## Cs2Li4Br5Cl (space group I-42m), +2.4% shear strain between [100] and [001]
CAM-B3LYP results
theoretical smallest direct gap: 8.853 eV

## tetragonal CuAl2AsS2 (space group I-4m2, no. 119), at the lattice parameters of CuAl2AsSe2
evGW0@r2SCAN results
theoretical smallest direct gap: 1.458 eV

## Zn3N2 (space group C2/m)
HSEsol results
remark: doubtful
theoretical smallest direct gap: 0.863 eV
experimental value: Zn3N2 (cubic anti-bixbyite, Ia-3): band gap 1.2 eV (film, optical transmittance and reflectance)

## tetragonal AuCu2SbS4 (space group I-42m, no. 121), uniaxial [001] strain of +1%
HSE06 results
remark: doubtful
theoretical smallest direct gap: 0.536 eV

## rhombohedral K2BaSrI6 (space group R3, no. 146), biaxially strained by -1% in the (0001) plane
TASK results
theoretical smallest direct gap: 6.535 eV

## orthorhombic BeCd2Zn2Te5 (space group Imm2, no. 44)
HSE06 results
theoretical smallest direct gap: 2.085 eV

## orthorhombic Li2H4O2BrI (space group Pmm2, no. 25), uniaxial [001] strain of -0.5%
HSE06 results
theoretical smallest direct gap: 4.973 eV

## rhombohedral Ba3Sc4O9 (space group R-3, no. 148)
optB86b-vdW results
theoretical smallest direct gap: 3.693 eV

## tetragonal ordered AlAs0.5Sb0.5 (space group P-4m2, no. 115), +2.4% biaxial strain in (001), no Poisson relaxation
HSE06 results
theoretical smallest direct gap: 1.312 eV
energy relative to the unstrained cell: 12.96 meV/atom
mean in-plane stress, positive in tension: 3.193 GPa

## BeZn4SeTe4 (space group Imm2), +1.5% biaxial strain in the (100) plane, other dimensions held
HSEsol results
theoretical smallest direct gap: 2.109 eV

## tetragonal AgGaI4 (space group I-4, no. 82)
HSE06 results
theoretical smallest direct gap: 3.446 eV

## wurtsalt ZnZrN2, biaxially strained by -1.5% in the (0001) plane
HSEsol results
theoretical smallest direct gap: 3.684 eV

## pyrochlore-type Sc2Si2O7
DD-RSH-CAM results
theoretical smallest direct gap: 7.610 eV

## rhombohedral ordered Cd0.25Zn0.75Se (space group R3m, no. 160)
BLYP results
theoretical smallest direct gap: 0.649 eV
experimental value: Cd0.25Zn0.75Se (alloy, F-43m): band gap 2.46 eV (film, 15 K, photoluminescence)

## GaAl4N5 (space group Imm2)
HSE06 results
theoretical smallest direct gap: 4.400 eV

## tetragonal In2AlP2As (space group I-4m2, no. 119), external pressure of 2 GPa
HSE06 results
theoretical smallest direct gap: 1.899 eV

## MgTe (space group F-43m), +1.2% uniaxial strain along [110]
LDA results
theoretical smallest direct gap: 2.364 eV
experimental value: unstrained MgTe (F-43m): band gap 3.6 eV

## K2NiF4-type Ca2SiO4 (space group I4/mmm, no. 139), biaxially strained by -1% in the (100) plane
HSE06 results
theoretical smallest direct gap: 6.974 eV
energy relative to the unstrained cell: 2.278 meV/atom
mean in-plane stress, positive in tension: -3.518 GPa

## WZ InAs, uniaxial [0001] strain of +0.8%
LAK results
theoretical smallest direct gap: 0.208 eV
experimental value: InAs (wurtzite, P63mc): band gap 0.44 eV (nanostructure, 300 K, polarized photocurrent spectroscopy)

## cubic Ca6TiS8 (space group Fm-3m, no. 225)
DD-RSH-CAM results
theoretical smallest direct gap: 3.452 eV

## orthorhombic ordered CdS0.5Te0.5 (space group Pmn21, no. 31), external pressure of 1.5 GPa
PBEsol results
theoretical smallest direct gap: 0.396 eV

## cubic KRb2P (space group Fm-3m, no. 225)
MN15 results
theoretical smallest direct gap: 2.140 eV

## orthorhombic InAl2As3 (space group Imm2, no. 44), biaxially strained by -1.2% in the (001) plane
HSE12 results
theoretical smallest direct gap: 2.230 eV

## orthorhombic SrO3 (space group Aea2, no. 41), external pressure of 15 GPa
LDA results
theoretical smallest direct gap: 2.390 eV

## orthorhombic YWN3 (space group Pmc21, no. 26)
HISS results
theoretical smallest direct gap: 3.535 eV

## monoclinic K2LaYO4 (space group P2/m, no. 10), strained +1.12% in shear between [010] and [001]
vdW-DF3-opt2 results
theoretical smallest direct gap: 3.533 eV

## triclinic Ag2InGaSeTe3 (space group P1, no. 1)
r²SCAN results
theoretical smallest direct gap: 0.629 eV

## orthorhombic HfO2 (space group Pbca, no. 61)
HISS results
theoretical smallest direct gap: 6.914 eV
experimental value: HfO2 (monoclinic, P21/c): smallest direct gap 5.61 eV (powder, 300 K, diffuse reflectance)

## CdHgC4N4S4 (space group I-4)
HSE06 results
theoretical smallest direct gap: 3.729 eV
experimental value: band gap 3.27 eV

## BeCdO2 (space group I-42d), -1% uniaxial strain along [100]
PBEsol results
theoretical smallest direct gap: 1.478 eV

## rock salt GaN
MN12-SX results
theoretical smallest direct gap: 4.192 eV
experimental value: GaN (wurtzite, P63mc): band gap 3.45 eV (298 K)

## rhombohedral ScYS3 (space group R3c, no. 161)
HSE06 results
theoretical smallest direct gap: 3.194 eV